We ran GGA-PBEsol on a neutral Ti-site vacancy (VTi) in TiCo2NiSi5 [Imm2, no. 44] (pure-element reservoirs, 36-atom supercell) and found that its defect formation enthalpy ΔHf is 2.92 eV.

We ran RPBE on substitutional P on the S site (PS) (next to 2 Mg and 2 Zn) in MgZn3S4 [Pmm2, no. 25] (+3% equibiaxial strain parallel to (001), P doping level 6.25%) (remark: doubtful) and found that its net magnetic moment of the simulation cell (spin only) is 1 μB.

When a sheet of SrCaCd2Br8 is calculated with HSE06, the electron affinity (EA) is 3.76 eV.

We ran PBE+D3(BJ) on substitutional P on the S site (PS) (site 1 of 3) in W4Se5S3 [Cm, no. 8] (substituted fraction x = 1/6) and found that its calculated widest band gap in the vicinity of the Fermi level is 0.527 eV and its calculated HOMO-LUMO energy gap ΔEHL is 0.000 eV.

We ran GGA-PBE on vacancy-ordered double perovskite Rb2WCl6 and found that its mean density of states in a window of roughly ±0.2 eV centred on EF is 1.159 states/eV per atom.

When the Pd2GeSi(100) surface [Pmn21, no. 31] (5.2 Å thin film) is calculated with GGA-PBE, the avg. NN distance rNN is 2.438 Å, the extent of the slab's atomic coordinates along the surface normal is 3.356 Å and the shortest nearest-neighbor distance is 2.391 Å.

When a neutral O interstitial in PdAu [R-3m] (32-atom cell) is calculated with PBE+rVV10L, the mean density of states in a window of roughly ±0.4 eV centred on EF is 0.657 states/eV per atom.

When Mg2ZnCdTe4 [Pm, no. 6] is calculated with GGA-PBEsol, the mass density is 4.759 g cm⁻³, the avg. NN distance rNN is 2.711 Å, the average nearest-neighbor distance around Cd (CN = 4) is 2.805 Å and the average nearest-neighbor distance around Zn (CN = 4) is 2.669 Å.

We ran GGA-PBEsol on the AgInGe2O6(11-20) surface [R-3, no. 148] (5.2 Å thin film) and found that its electron affinity (EA) is 4.84 eV.

When a slab model of the (110) surface of TlI (thallium(I) iodide) (thickness ~15 Å, K replacing the outermost Tl atoms) is calculated with WC, the electron affinity (EA) is 3.16 eV.

When a freestanding sheet of Mo4SSe7 [Cm, no. 8] (number of layers: 2) is calculated with LDA (remark: doubtful), the electron affinity (EA) is 4.13 eV.

We ran HSE06 on P substituting for S in W2SSeTe2 [P3m1] (1 in 4) and found that its calculated HOMO-LUMO energy gap ΔEHL is 0.000 eV.

We ran HSE06 on Sb6Se2Te7 [C2/m] and found that its calculated band gap is 0.44 eV.

When substitutional Cd on the Ga site (CdGa) in In2GaSbAs2 [P3m1, no. 156] (substituted fraction x = 1/4) is calculated with GGA-PBE, the a-axis lattice constant is 4.380 Å, the unit-cell parameter c is 10.83 Å, the mean dopant-site bond length (CN = 4) is 2.749 Å and the lattice volume change on a per-atom basis is 1.164 %.

We ran GGA-PBEsol on the (110) surface of HfSiO4 [I41/amd] (9.3 Å film) and found that its surface energy per unit area is 1.39 J m⁻².

We ran PBE+D3(BJ) on Cl substituting for Se (site 4 of 6) in HfTaSe3Te [Pm] (1 in 12) and found that its substitutional energy is -0.22 eV.

We ran r²SCAN on La substituting for Ca in CaF2 [Fm-3m] (1 in 8) (remark: doubtful) and found that its net magnetic moment of the simulation cell (spin only) is 1 μB and its maximum atom-resolved spin moment is 0.187 μB.

When the K3Na2Cl5(100) surface [Immm, no. 71] (4.2 Å thin film) is calculated with GGA-PBEsol, the avg. NN distance rNN is 2.774 Å, the extent of the slab's atomic coordinates along the surface normal is 8.470 Å and the shortest nearest-neighbor distance is 2.613 Å.

We ran r²SCAN on a neutral Si-site vacancy (VSi) (site 1 of 2) in GeSi3O8 [Immm, no. 71] (48-atom simulation cell) and found that its calculated widest band gap in the vicinity of the Fermi level is 4.412 eV and its calculated HOMO-LUMO energy gap ΔEHL is 0.000 eV.

When a neutral Mo vacancy (site 4 of 5) in WMo7N8 [Cm] (32-atom cell, from the pure elements) is calculated with LDA (remark: doubtful: it includes the strain energy of another functional's geometry), the defect formation enthalpy ΔHf is 1.91 eV.

We ran GLLB-SC on a freestanding sheet of Ga4Se3S [Cm, no. 8] (number of layers: 2) and found that its conduction-band effective mass is 0.25 m_0.

We ran GGA-PBEsol on HgZn2SeTe2 [P3m1, no. 156] and found that its bulk modulus B is 50 GPa.

When a (001) slab of BiS2 (bismuth disulfide) [C2/m, no. 12] (22.0 Å thin film) is calculated with r²SCAN, the ionization potential (IP) is 5.26 eV.

We ran GGA-PBE on FeSb2 (iron diantimonide) [Pnnm, no. 58] and found that its mean atomic volume is 20.6 A^3/atom. In experiments on FeSb2 (Pnnm), the volume is 20.32 Å³/atom (diffraction).